When the Ta-Mo compound Ta₂Mo₃ (R3̄m, no. 166) is calculated with PET-OMat-S (machine-learned potential), the shear modulus (Hill average) is 88.58 GPa, the Young's modulus (Hill average) is 235.6 GPa, the elastic constant C11 is 344.3 GPa, the elastic constant C12 is 168.5 GPa, the elastic constant C13 is 183.0 GPa and the elastic constant C33 is 316.0 GPa.

When tetragonal CsO₂ (I4/mmm, no. 139) is calculated with PET-OMAD-S (machine-learned potential), the elastic constant C44 is 1.39 GPa and the Poisson's ratio (Hill average) is 0.383.

When ZnHgSeTe (R3m, no. 160) is calculated with DFT (PBE), the volume is 30.1 Å³ per atom.

When 3C-SiC (F-43m) (at 15 GPa) is calculated with DFT (PBE) (remark: without LO-TO splitting), the highest zone-center phonon is 852 cm⁻¹. When SiC (3C (zinc blende), F-43m) at ambient pressure is measured, the highest zone-centre phonon is 797.5 cm⁻¹ (292 K, FTIR reflectance).

When IrSn (P63/mmc) (on the lattice of AuSn) is calculated with revPBE, the magnetic moment is 0.00 μB per atom.

When delafossite CuAlO₂ (R3̄m, no. 166) is calculated with DFT (PBEsol), the lowest optical phonon at the zone centre (negative if imaginary) is 153.7 cm⁻¹, the mean lattice thermal conductivity at 300 K is 61.12 W/(m K), the lattice thermal conductivity across the c axis at 300 K is 55.47 W/(m K) and the mean lattice thermal conductivity at 300 K with a single isotope of each element is 62.01 W/(m K). Experimentally, it has a thermal conductivity of 3.5 W/(m K) (delafossite, 298 K).

We ran DFT (PBEsol) on AlGa₂P₂As (I4̄m2, no. 119) and found that its lowest optical phonon at the zone centre (negative if imaginary) is 80.73 cm⁻¹, its mean electronic relative permittivity is 10.60, its mean lattice thermal conductivity at 300 K is 27.44 W/(m K), its lattice thermal conductivity across the c axis at 300 K is 31.09 W/(m K), its mean lattice thermal conductivity at 300 K with a single isotope of each element is 27.89 W/(m K) and its long-wavelength refractive index (mean over directions) is 3.255.

We ran PBEsol on HSE06 bands+SOC on wurtzite CdTe and found that its electron mobility at 300 K (mean over directions) is 1277 cm²/(V s), its electron mobility at 300 K (in the basal plane) is 1257 cm²/(V s), its electron mobility at 300 K (along c) is 1317 cm²/(V s), its hole mobility at 300 K (mean over directions) is 91.80 cm²/(V s), its hole mobility at 300 K (in the basal plane) is 103.3 cm²/(V s) and its hole mobility at 300 K (along c) is 68.88 cm²/(V s). In experiments on CdTe (F-43m), the electron mobility is 1100 cm²/(V s) (maximum value) and the hole mobility is 100 cm²/(V s) (maximum value). In experiments on CdTe (phase not stated), the electron mobility is 1050 cm²/(V s) (300 K, pure material), the hole mobility is 100 cm²/(V s) (298 K, intrinsic, nominal value) and the hole mobility is 100 cm²/(V s) (300 K, pure material). In experiments on CdTe (zincblende, F-43m), the electron mobility is 1050 cm²/(V s) (300 K, high purity).